Simulation summary

formula & space group & system & method & volume per atom [Å3/atom] & measured \\
\hline
BaSnTe (barium tin telluride) & P-6m2 & - & r²SCAN & 36.6 & - \\
α-As2Te3 & - & ε_biax = +2% in the (001) plane & r2SCAN+D3(BJ) & 29.8 & unstrained As2Te3 (C2/m): volume = 28.47 Å³/atom (diffraction) \\
Na3HgF6 (sodium mercury fluoride) & R3 & at 16 GPa & r2SCAN+D3(BJ)-ATM & 11.0 & - \\
Mg-Sc-Cu-Pt compound MgScCuPt & P4mm & - & r²SCAN & 16.6 & - \\
rock-salt YAs & - & - & PBEsol & 23.7 & volume = 24.21 Å³/atom (diffraction) \\
CoPdCu2N & P4/mmm & -1.5% biaxial strain in the (001) plane & AM05 & 10.7 & - \\
Ba-Ag-Sn compound BaAg2Sn3 & P6/mmm & - & optB88-vdW & 27.6 & - \\
Rh-Al compound RhAl3 & Pm-3n & - & TM & 14.4 & - \\
HfTeH2 & I4mm & - & r²SCAN & 14.8 & - \\
Ca-Pt-Zn compound Ca3Pt4Zn & I4/mmm & - & r2SCAN+D3(BJ)-ATM & 18.4 & - \\
Rb2AuCl (rubidium gold chloride) & R3m & - & PET-OMat-S (machine-learned potential) & 41.0 & - \\
Cs3RbAu2P2 (cesium rubidium gold phosphide) & Pm & ε_biax = -3% in the (001) plane & r2SCAN-L & 33.4 & - \\